Simulation summary

AlB2-type MoB2; PET-MAD-S 1.6 (machine-learned potential); atomic volume: 8.8 Å³ per atom [expt.: volume 8.36 Å³/atom (diffraction)]
Ce2Ni2In (space group P4/mbm, tetragonal), at the lattice parameters of La2Ni2In; GGA-PBE; calculated energy gap: 0.00 eV
Zn2CrGe2 (space group Imm2); GGA-PBE (remark: doubtful: it includes the strain energy of another functional's geometry); ΔEf: 0.25 eV/atom
ZrC (space group Fm-3m, cubic), at the lattice parameters of TaC; PW91; DOS within ~0.2 eV of EF: 0.136 states/eV per atom
ZnGePAs (space group R3m, rhombohedral); WC; DOS within ~0.2 eV of EF: 0.229 states/eV per atom; Fermi-surface average of vF: 4.440 10⁵ m/s
GeSi5 (space group I-4m2, tetragonal), -0.5% isotropic strain within the (110) plane; GW (G0W0 from PBE); calculated energy gap: 0.97 eV
TiO2 (space group P3121, trigonal); r²SCAN (remark: doubtful: it includes the strain energy of another functional's geometry); ΔEf: -3.16 eV/atom [expt.: TiO2 (phase not stated): formation enthalpy -944.7 kJ/mol, or -3.264 eV/atom (298 K)]
AgLiCl2 (space group R-3m, rhombohedral), -1% [0001] uniaxial strain; MACE-MPA-0+D3(BJ) (machine-learned potential); minimum optical phonon frequency ω_min at the Γ point (imaginary modes negative): 75.96 cm⁻¹
VNiI2F (space group C2/m, monoclinic); r²SCAN (remark: doubtful: it includes the strain energy of another functional's geometry); ΔEf: -0.96 eV/atom
luzonite-type In3GaAs4 (space group P-43m, cubic); DFT-LDA (remark: doubtful); minimum optical phonon frequency ω_min at the Γ point (imaginary modes negative): 50.44 cm⁻¹
Au3InSn4 (space group P-3m1, trigonal), -0.75% isotropic strain within the (11-20) plane; GGA-PBEsol; calculated energy gap: 0.00 eV
ZrP2S6 (space group Fdd2, orthorhombic), (100) plane strained biaxially by +2.4%, remaining dimensions unchanged; HSE06@PBE; calculated minimum vertical band gap: 3.208 eV